First-principles data

| Crystal | Space group | System | Functional | Remark | Result | expt. |
|---|---|---|---|---|---|---|
| Zn2Mg3O5 | R-3m, rhombohedral | neutral lithium in an interstitial position, 40-atom cell, from the pure elements | PBE | doubtful: it includes the strain energy of another functional's geometry | defect formation enthalpy ΔHf 2.88 eV | - |
| anatase hafnium dioxide | - | - | PBE0@PBE | - | calculated bandgap energy 7.02 eV | HfO2 (phase not stated): band gap = 5.5 eV (bulk) |
| SnS (tin(II) sulfide) | Pnma, orthorhombic | - | PET-MAD-S 1.6 (machine-learned potential) | - | volume 25.3 Å³ per atom | volume = 24.31 Å³/atom (diffraction) |
| CdMg2PI2Cl | P4/mmm, tetragonal | neutral phosphorus-on-iodine antisite, 28-atom cell | PBE | - | mean outward relaxation of the nearest neighbours around the defect -0.304 angstrom; largest displacement of a host atom 0.315 angstrom | - |
| SnSi5C6 | P3m1 | P substituting for C (site 6 of 6), 1 in 24 | SevenNet-0 (machine-learned potential) | - | substitutional energy 0.92 eV | - |
| NbTaLi2O6 | R3, rhombohedral | neutral vacancy on the oxygen sublattice (site 2 of 2), 40-atom cell | PBEsol | - | mean outward relaxation of the nearest neighbours around the defect 0.053 angstrom; largest displacement of a host atom 0.129 angstrom | - |
| Pd (palladium) | - | film, in (311) orientation,, about 10 Å thick | PBEsol | - | average DOS within approximately ±0.2 eV of the Fermi level 2.134 states/eV per atom | - |
| GaSb (gallium(III) antimonide) | - | - | PBE | - | volume 30.5 Å³ per atom | - |
| SnMg2SiN4 | I-4, tetragonal | - | LDA | - | orientationally averaged effective hole mass (harmonic average) 1.046 mₑ | - |
| NaSrAs | P-62m | neutral As vacancy (next to 6 Na and 3 Sr), 27-atom cell | PBEsol | doubtful | net spin magnetisation per cell 0.483 Bohr magnetons; highest spin moment of any atom 0.013 Bohr magnetons | - |
| MnPS3 (manganese thiophosphate) | C2/m, monoclinic | - | PBE | not the ground state | calculated bandgap energy 0.00 eV | band gap = 3.0 eV |
| AlGa2AsSb2 | Imm2, orthorhombic | (010) face, 6.4 Å film | PBE | - | average nearest-neighbor distance 2.589 angstrom; film thickness measured between the outermost atomic centers 4.901 angstrom; smallest interatomic separation 2.499 angstrom | - |
| cubic GaMo4S8 | - | (001) face, 4.9 Å film | PBE | - | E_vac − E_VBM 4.84 eV | - |
| B2 RhY | Pm-3m, cubic | - | PBE | doubtful: the k-mesh, or the interpolation on it, may be too coarse | average DOS within approximately ±0.4 eV of the Fermi level 0.521 states/eV per atom | - |
| Cd2BaSb2 | P-3m1, trigonal | (10-11) face, 7.3 Å film | LDA | - | electron affinity 3.13 eV | - |
| TiZrSi2 | Pmn21, orthorhombic | - | PBE | - | lattice parameter a 3.729 angstrom; unit-cell parameter b 6.769 angstrom; unit-cell parameter c 5.182 angstrom; density ρ 4.958 g/cm³; average nearest-neighbor distance 2.546 angstrom; smallest interatomic separation 2.445 angstrom | - |